Calculated properties

Crystal	Symmetry	Case	Method	Calculated band gap [eV]	lab value
WMoPt₂	P4/mmm	on the lattice of WMoRh2	GGA-PBEsol	0.00	-
CsKRb₂Te₂	P3̄m1	-	HSE	2.42	-
Ag₂Al₃	I4/mmm	-	HISS	0.00	-
Sn3P4	P-43m	-	DFT-LDA	0.53	-
InGaPAs	Pmm2	-	MN15	2.37	-
Sb₅AlN₃P₃	P3m1	on the lattice of In5AlN3P3	HSE	0.00	-
KCoSe2	R-3m	-	HSE	1.48	-
Nb₄Mn	I4/m	-	HSE	0.00	-
Sc2InAlN4	Pm	-1% uniaxial strain along [010]	mBJ	2.96	-
LaRu₂RhB₂	Cmmm	-	r²SCAN	0.00	-
Ag10PtAu	Fmmm	+3% biaxial strain in the (100) plane	HSE	0.00	-
IrIn₂	C2/m	+4.5% biaxial strain in the (001) plane	HISS	0.00	-
zincblende boron monophosphide	F4̄3m	-3.6% uniaxial strain along [001]	GLLB-SC	0.87	unstrained BP (F-43m): band gap = 2.1 eV
Zr₂TaSiC₄	P3m1	+3% biaxial strain in the (11-20) plane	GGA-PBEsol	0.00	-
ScZr₂AgCu₂Al₃	Amm2	-	HSEsol	0.00	-
MnFeInGa	Pmmm	-3% biaxial strain in the (010) plane, other dimensions held	HSE	0.00	-